Computed values

Formula	Space group	System	expt.	Functional	V/N [A^3/atom]
zinc(II) oxide (ZnO)	-	(0001) plane strained biaxially by +0.75%	unstrained ZnO (P63mc): volume = 11.80 Å³/atom (diffraction)	rigid-ion Morse (force field)	11.7
V5C2N3	R-3m, rhombohedral	under 8 GPa pressure	-	DFT (LDA)	8.3
PbSnSTe	C2/m, monoclinic	uniaxial strain ε = +0.5% along [010]	-	DFT (LDA)	27.3
BaCdSbF	P4/nmm	-	volume = 25.53 Å³/atom (200 K, diffraction)	DFT (LDA)	24.0
MoNi2Sn	Fm-3m, cubic	(001) plane strained biaxially by +1.5%	-	DFT-PBEsol	13.8
In5GaN6	P31m, trigonal	uniaxial strain ε = +2% along [1-100]	-	DFT (LDA)	14.5
zinc-blende CdSe	F-43m	+2% biaxial strain in the (001) plane	unstrained CdSe (P63mc): volume = 28.05 Å³/atom (diffraction)	bond-order (force field)	28.0
1T-palladium ditelluride	-	uniaxial strain ε = +1% along [1-100]	unstrained PdTe2 (P-3m1): volume = 23.90 Å³/atom (113 K, diffraction)	DFT (r2SCAN)	25.2
Hf2Rh	I4/mcm, tetragonal	-	-	optB88-vdW	19.5
ordered Ge0.5Si2.5N4	Pm, monoclinic	(010) plane strained biaxially by +2.4%	-	DFT-PBEsol	11.3
InCu7O4	P2/m	-	-	DFT (r2SCAN)	14.2
Ba3Mg2Hf3As10	Amm2, orthorhombic	-	-	PET-OMat-S (machine-learned potential)	25.1
LiPtF6	R-3, rhombohedral	(0001) plane strained biaxially by +1.5%	-	DFT-PBEsol	12.5
ordered Sn0.125Si0.875	Amm2, orthorhombic	-	-	DFT-PBEsol	21.6
rhombohedral LN	R3c, rhombohedral	(10-10) plane strained biaxially by -1%	unstrained LiNbO3 (R3c): volume = 10.55 Å³/atom (diffraction)	DFT-PBEsol	10.4
ordered In0.5Al0.5P	P-4m2, tetragonal	-	-	DFT (r2SCAN)	22.9
iron orthotitanate (Fe2TiO4)	I4_1/amd, tetragonal	-	Fe2TiO4 (Fd-3m): volume = 11.14 Å³/atom (diffraction)	PBE+U	11.5
MnCo	R-3m	-1% uniaxial strain along [11-20]	-	MEAM (force field)	11.5
Nb2C	P-3m1	+1.6% biaxial strain in the (0001) plane	-	DFT-PBE	14.5
Fe2CoNi	P-6m2, hexagonal	(11-20) plane strained biaxially by +1%	-	DFT-PBEsol	10.7
RuCoNiSi6	Imm2, orthorhombic	(001) plane strained biaxially by +0.5%	-	DFT-PBE	13.8
Pd2Au3In2Si3	P2/m	-	-	DFT-PBEsol	17.5
PdSn	Pnma	-1% biaxial strain in the (100) plane	unstrained PdSn (Pnma): volume = 18.74 Å³/atom (diffraction)	DFT-PBEsol	18.8
Pb2ZrSnO6	P4mm, tetragonal	uniaxial strain ε = -1.2% along [001]	-	DFT-PBEsol	14.0